First-principles data

Cu3PSe2S2 (110) surface (Pmn21) by r²SCAN+rVV10 -> ionization potential 4.97 eV
ZrI2 (P63/mmc) by HSE06, on the structure from r²SCAN+D4 -> electronic permittivity in HSE06 11.03
(C2H6)(CH4)(HCl)2(PCl2F) (P-1), (2-10) facet by r²SCAN+rVV10 -> surface energy 0.10 J/m²
Ag2Pt2Li (R-3m) by rev-vdW-DF2 -> density 13.25 g/cm³, energy above competing phases 51 meV/atom, states at Fermi level 0.34 per eV per atom
Ni2Cu7Te12 (Pm) by r²SCAN+rVV10 -> volume 23.9 Å³ per atom
RbTlHg2Cl6 (P4/mmm) by HSEsol -> formation energy -1.09 eV per atom
Fe4ZrSc (F-43m) by r²SCAN -> largest atomic moment 2.51 μB, magnetisation 0.92 T, size of the spin polarisation at Fermi level 19 %, lead of parallel spins over the best other order 177 meV per magnetic atom
La6Y5ScO18 (P21/c) by r²SCAN -> net magnetic moment 0.00 μB per atom
Ru3VSc2 (P63/mmc) by r²SCAN -> shear modulus 33 GPa, Young's modulus 93 GPa
VKS2 (R-3m) by HSE06 -> calculated band gap 1.49 eV
TeSeO4 (Pbam) by HSE06+D3 -> calculated band gap 4.54 eV
GeSi4As4 (Pa-3) by r²SCANh -> net magnetic moment 0.00 μB per atom
VO2F (Cc) by r²SCAN -> density 3.48 g/cm³, energy above competing phases 3 meV/atom, cohesive energy 5.45 eV/atom
IrYH6 (F-43m) by r²SCAN with the gap of HSE06, with independent particles -> film's extinction coefficient k at 193 nm 0.61, film's refractive index n at 193 nm 3.51
TiCoTe (110) surface (F-43m), without spin polarization by LDA -> surface energy 0.86 J/m²
AlGa2LiAs2Te2 (Pmc21) by r²SCAN+rVV10 -> formation energy -0.59 eV per atom
Hg3W8Se16 (P-3m1), (0001) surface by r²SCAN+rVV10 -> surface energy 0.19 J/m²
Ho2ReH6 (Fm-3m) by r²SCAN -> density 9.72 g/cm³, states at Fermi level 0.49 per eV per atom
Cs2BaGeCl6 (Cm) by r²SCAN -> volume 34.2 Å³ per atom
Au3CsS2 (P-3m1) by r²SCAN -> net magnetic moment 0.00 μB per atom
Mn2Sn (P31m) by r²SCAN -> largest atomic moment 3.99 μB, magnetisation 0.00 T, size of the spin polarisation at Fermi level 0.00 %, lead of parallel spins over the best other order -49 meV per magnetic atom [experimental value: Mn2Sn (P63/mmc): saturation magnetisation = 0.59 T (at liquid air temperature)]
GaNi6Sc2 (C2/m) by r²SCAN -> volume 13.2 Å³ per atom
Mg2NO6H3 (P21) by HSE06 -> calculated band gap 5.26 eV
Mo5Ni3Si6N12F12 (Pm) by r²SCAN+rVV10 (remark: the magnetic order is undecided) -> largest atomic moment 1.70 μB, magnetisation 0.00 T, lead of parallel spins over the best other order -44 meV per magnetic atom
SrO (Fm-3m), temperature: 300, grain: 20 by Boltzmann equation in PET-MAD, on a structure that the potential relaxed and DFT didn't -> mean lattice thermal conductivity in grains of 20 nm at 300 K by the Boltzmann equation in a learned potential 4.25 W/(m K)
Ti4LiN4 (I4/mmm) by PBEsol -> volume 10.0 Å³ per atom
WTa9 (Cmmm) by PBEsol -> resistivity at 300 K of a square wire 8 nm wide 17.3 μΩ cm
IrRhMg2O6 (R3), double counting: following, bands: r2scan, kelvin: 600 by r²SCAN+DMFT at 600 K, paramagnetic, with an assumed rate for phonons (remark: with mostly assumed scattering) -> resistivity at 600 K by DMFT 191 μΩ cm, Seebeck coefficient at 600 K by DMFT 39 μV/K
GaGe2Si2As (P212121) by r²SCANh -> net magnetic moment 0.00 μB per atom
Ga2ZnGeN4 (Pmn21) by G0W0 with spin-orbit coupling -> calculated band gap 3.41 eV [experimental value: Ga2ZnGeN4 (alloy, P63mc): band gap = 3.02 eV]
In2CsSbAs (Pmmn) by PBEsol -> resistivity at 300 K 41.0 μΩ cm
4H-SiC (P63mc) by r²SCAN -> lattice thermal conductivity in its best direction at 300 K by the Boltzmann equation in r2SCAN 429.51 W/(m K)